{"compound": "tetragonal CsAuI3 perovskite", "space_group": "I4/mmm", "system": "on the r2SCAN+rVV10 structure", "method": "mBJ", "calculated energy band gap [eV]": 0.43, "experiment": "band gap 1.31 eV"}
{"compound": "Cd4P2I3", "space_group": "Pbca", "method": "B3LYP", "calculated energy band gap [eV]": 2.36}
{"compound": "wurtz-kesterite SnZnLi₂Se₄", "system": "based on the r2SCAN crystal structure", "method": "QSGW", "calculated energy band gap [eV]": 3.63, "experiment": "band gap 2.0 eV (powder, diffuse reflectance)"}
{"compound": "Ag2WO4", "space_group": "Pnn2", "system": "on the r2SCAN structure", "method": "DFT-HSE06", "calculated energy band gap [eV]": 2.90, "experiment": "optical gap 3.22 eV (at an unstated temperature, on a commercial sample)"}
{"compound": "BaLiB₉O₁₅", "space_group": "R3̄c, No. 167", "method": "BEEF-vdW", "calculated energy band gap [eV]": 5.55}
{"compound": "Pb2Nb2O3(SeO3)4", "space_group": "C2/c", "system": "on the r2SCAN structure", "method": "G0W0 from PBE", "calculated energy band gap [eV]": 4.55, "experiment": "Pb2Nb2O3(SeO3)4 (monoclinic): band gap 3.15 eV"}
{"compound": "rock salt potassium bromide", "space_group": "Fm3̄m, No. 225", "system": "after r2SCAN+rVV10 structural relaxation", "method": "B3LYP", "calculated energy band gap [eV]": 5.99, "experiment": "band gap 7.4 eV"}
{"compound": "LuLa₃Se₆", "space_group": "Pnnm, No. 58", "system": "after r2SCAN+rVV10 structural relaxation", "method": "HSE06 with spin-orbit coupling", "calculated energy band gap [eV]": 0.92, "experiment": "band gap 1.26 eV (powder, diffuse reflectance)"}
{"compound": "Ba3Dy2P4S16", "space_group": "Pbcn", "method": "DFT-PBE", "remark": "4f levels left out", "calculated energy band gap [eV]": 2.37}
{"compound": "orthorhombic strontium bismuth niobate", "system": "based on the r2SCAN crystal structure", "method": "evGW0", "calculated energy band gap [eV]": 4.18, "experiment": "band gap 3.43 eV (powder, UV-visible absorption edge)"}
{"compound": "cubic perovskite barium zirconate", "system": "based on the r2SCAN crystal structure", "method": "G0W0 from r²SCAN", "calculated energy band gap [eV]": 5.16, "experiment": "band gap 5.3 eV (cubic perovskite)"}
{"compound": "spinel mercury chromium sulfide", "method": "DFT-HSE06", "calculated energy band gap [eV]": 1.00, "experiment": "optical gap 1.4 eV (spinel, 298 K)"}
{"compound": "Mo2S3", "space_group": "P21/m", "method": "PBE0", "calculated energy band gap [eV]": 0.00}
{"compound": "BiO(IO₃) (bismuth oxyiodate)", "space_group": "Pca2₁, No. 29", "method": "HSE06+D3", "calculated energy band gap [eV]": 3.68, "experiment": "optical gap 3.13 eV (orthorhombic, powder, 298 K, indirect, UV-vis diffuse reflectance)"}
{"compound": "Sr2CdGe2OS6", "space_group": "P-421m", "method": "PBE0", "calculated energy band gap [eV]": 4.31, "experiment": "band gap 3.13 eV (powder, 295 K, diffuse reflectance)"}
{"compound": "Ta₂Mn₃O₈", "space_group": "I4₁/a, No. 88", "method": "r²SCAN0", "calculated energy band gap [eV]": 5.07}
{"compound": "Heusler TiRu₂Si", "method": "DFT-HSE06", "calculated energy band gap [eV]": 0.71, "experiment": "band gap 0.24 eV (polycrystal)"}
{"compound": "Eu₃Sb₄S₉", "space_group": "Pnma, No. 62", "method": "B3LYP", "remark": "it relaxed far from the starting structure", "calculated energy band gap [eV]": 1.10}
{"compound": "WOCl₄ (tungsten oxytetrachloride)", "space_group": "I4, No. 79", "method": "r²SCAN+rVV10", "calculated energy band gap [eV]": 2.12}
{"compound": "orthorhombic germanium monosulfide", "space_group": "Pnma, No. 62", "system": "after r2SCAN+rVV10 structural relaxation", "method": "LC-ωPBE", "calculated energy band gap [eV]": 5.97, "experiment": "band gap 1.56 eV (orthorhombic layered alpha-GeS, 300 K, optical absorption)"}
{"compound": "corundum-type Nb₂Co₄O₉", "method": "r²SCAN+D4", "calculated energy band gap [eV]": 1.02}
{"compound": "defect chalcopyrite cadmium indium telluride", "system": "after r2SCAN+rVV10 structural relaxation", "method": "DD-r²SCANH with spin-orbit coupling", "calculated energy band gap [eV]": 1.61, "experiment": "band gap 1.27 eV (optical absorption)"}
{"compound": "InBr", "space_group": "Cmcm", "system": "on the r2SCAN+rVV10 structure", "method": "G0W0 from r²SCAN", "calculated energy band gap [eV]": 1.85, "experiment": "band gap 2.13 eV (single crystal, 2 K, wavelength-modulated absorption)"}
{"compound": "Pb₅S₂I₆", "space_group": "C2/m, No. 12", "method": "r²SCANh", "calculated energy band gap [eV]": 2.65, "experiment": "band gap 1.73 eV (diffuse reflectance)"}